{"compound": "monoclinic Ti4PdPtNi2Si4", "space_group": "Pm, No. 6", "system": "in the Hf4PdPtNi2Si4 lattice", "method": "GGA-PBEsol", "calculated electronic band gap [eV]": 0.6}
{"compound": "orthorhombic PtNiCuAl", "space_group": "Pmmm, No. 47", "method": "GGA-PBEsol", "D(E) averaged from about 0.2 eV below to about 0.2 eV above EF [states/eV per atom]": 0.267, "average vF [10⁵ m/s]": 4.564}
{"compound": "tetragonal LiNaAl2Se4", "space_group": "I-42m, No. 121", "system": "in the LiAgAl2Se4 lattice", "method": "HSE06 hybrid DFT", "calculated Eg^dir [eV]": 3.140}
{"compound": "TiAlO3", "space_group": "Pnma", "system": "+4.5% biaxial strain in the (001) plane, other dimensions held", "method": "GGA-PBEsol", "D(E) averaged from about 0.4 eV below to about 0.4 eV above EF [states/eV per atom]": 0.445, "spin polarization near EF [%]": 98.43, "max. atomic spin moment ms [Bohr magnetons]": 0.909, "strain energy [meV/atom]": 52.27, "mean in-plane stress (negative in compression) [GPa]": 19.02}
{"compound": "rhombohedral Co2CuAl4", "space_group": "R-3m, No. 166", "method": "MACE-MPA-0 (machine-learned potential)", "lowest ω_opt(Γ) (< 0 if imaginary) [cm-1]": 116.3}
{"compound": "Fe14MnCo", "space_group": "I4/mmm", "method": "r2SCAN meta-GGA", "D(E) averaged from about 0.4 eV below to about 0.4 eV above EF [states/eV per atom]": 0.825, "spin polarization near EF [%]": -19.16, "max. atomic spin moment ms [Bohr magnetons]": 2.583}
{"compound": "tetragonal RuCo4Cu4", "space_group": "I4/mmm, No. 139", "method": "HSE06 hybrid DFT", "magnetization M [μB/atom]": 1.2}
{"compound": "A15 V3Ge", "space_group": "Pm-3n, No. 223", "system": "+1.5% uniaxial deformation along [110]", "method": "HSE06 hybrid DFT", "remark": "doubtful: the cells may differ in a second way, such as a distortion that only some of them made, so their differences needn't come from the stated change", "D(E) averaged from about 0.2 eV below to about 0.2 eV above EF [states/eV per atom]": 0.827, "strain energy [meV/atom]": -0.095, "axial stress under uniaxial loading (tensile positive) [GPa]": 2.645}
{"compound": "TaNb3Co4P4", "space_group": "Pm", "system": "at 6 GPa", "method": "SevenNet-0 (machine-learned potential)", "average volume per atom [Å³/atom]": 13}
{"compound": "Al6NAs5", "space_group": "R3", "method": "GFN1-xTB (tight binding)", "VRH shear modulus G [GPa]": 27.93, "Hill-averaged Young's modulus [GPa]": 71.34, "elastic stiffness coefficient c11 [GPa]": 103.2, "elastic stiffness coefficient c12 [GPa]": 46.34, "elastic stiffness coefficient c13 [GPa]": 20.91, "elastic stiffness coefficient c33 [GPa]": 100.2}
{"compound": "CaF2", "space_group": "Fm-3m", "method": "r2SCAN meta-GGA", "electron band mass [mₑ]": 0.56}
{"compound": "orthorhombic K2TeI2Br2", "space_group": "Amm2, No. 38", "method": "r2SCAN meta-GGA", "energy difference ΔE with respect to the Fmmm ordered configuration [meV/atom]": 16.22}
{"compound": "tetragonal FePdSb", "space_group": "P4/nmm, No. 129", "method": "PET-OMat-S (machine-learned potential)", "bulk modulus [GPa]": 106}
{"compound": "monoclinic La2Mn2CSi2", "space_group": "C2/m, No. 12", "method": "GGA-PBEsol", "average volume per atom [Å³/atom]": 17}
{"compound": "C6H6S6", "space_group": "P21/c", "system": "at 6 GPa", "observed": "C6H6S6 (P21/c) at ambient pressure: volume = 14.51 Å³/atom (293 K, diffraction)", "method": "MACE-MPA-0+D3(BJ) (machine-learned potential)", "average volume per atom [Å³/atom]": 11}
{"compound": "orthorhombic CaMgW4O10", "space_group": "Amm2, No. 38", "method": "HSE06 hybrid DFT", "average volume per atom [Å³/atom]": 12}
{"compound": "hexagonal Pd3Cd", "space_group": "P6_3/mmc, No. 194", "method": "GGA-PBEsol", "ΔHf [eV/atom]": -0.2}
{"compound": "tetragonal Ni8CuRhAl10", "space_group": "I4/mmm, No. 139", "system": "biaxially strained by +3% in the (001) plane", "method": "BEEF-vdW", "D(E) averaged from about 0.4 eV below to about 0.4 eV above EF [states/eV per atom]": 0.420}
{"compound": "tetragonal AuCu2Mg", "space_group": "I-4m2, No. 119", "method": "BEEF-vdW", "calculated electronic band gap [eV]": 0.0}
{"compound": "cubic MoO2", "space_group": "Fm-3m, No. 225", "method": "HSE06 hybrid DFT", "calculated electronic band gap [eV]": 2.6}
{"compound": "tetragonal AgFeP", "space_group": "P4/nmm, No. 129", "system": "pressurized to 1.5 GPa", "method": "BLYP", "D(E) averaged from about 0.2 eV below to about 0.2 eV above EF [states/eV per atom]": 0.278}
{"compound": "rhombohedral BaReF6", "space_group": "R-3, No. 148", "method": "SevenNet-l3i5 (machine-learned potential)", "remark": "without LO-TO splitting", "highest optical phonon frequency at Γ [cm-1]": 586}
{"compound": "tetragonal InGe2", "space_group": "I4/mmm, No. 139", "method": "vdW-DF3-opt1", "average volume per atom [Å³/atom]": 22}
{"compound": "cubic IrSi", "space_group": "Pm-3m, No. 221", "system": "in the CoSi lattice", "method": "HSE06 hybrid DFT", "calculated electronic band gap [eV]": 0.0}
{"compound": "monoclinic Ag2GaBiGeO6", "space_group": "C2, No. 5", "method": "LAK", "energy at which optical absorption first reaches 10 per micrometre [eV]": 3.227, "589 nm reflectivity [%]": 15.14, "real part of the complex refractive index at 589 nm": 2.274, "k at 589 nm": 0.000, "real part of the complex refractive index at 193 nm": 1.847, "k at 193 nm": 1.269}
{"compound": "orthorhombic Al4NAs3", "space_group": "Amm2, No. 38", "system": "pressurized to 6 GPa", "method": "GGA-PBEsol", "D(E) averaged from about 0.2 eV below to about 0.2 eV above EF [states/eV per atom]": 0.131}
{"compound": "rhombohedral BiCuO2", "space_group": "R-3m, No. 166", "method": "GAM", "remark": "without LO-TO splitting", "highest optical phonon frequency at Γ [cm-1]": 561}
{"compound": "GeBi2Se4", "system": "two-dimensional structure", "method": "r2SCAN+rVV10", "remark": "doubtful", "EA [eV]": 4.8}
{"compound": "monoclinic C2H6Cl2SO", "space_group": "P2_1, No. 4", "system": "pressurized to 4 GPa", "method": "MGGAC", "calculated electronic band gap [eV]": 3.0}
{"compound": "tetragonal Zr2MoSb", "space_group": "P4/mmm, No. 123", "method": "PBEsol+DMFT", "calculated electronic band gap [eV]": 0.0}
{"compound": "tetragonal Ti2Mn2VNiAl2", "space_group": "P-4m2, No. 115", "method": "r2SCAN meta-GGA", "ΔHf [eV/atom]": -0.3}
{"compound": "alpha-CF4", "space_group": "C2/c", "method": "HSE06+D3", "calculated electronic band gap [eV]": 11.8}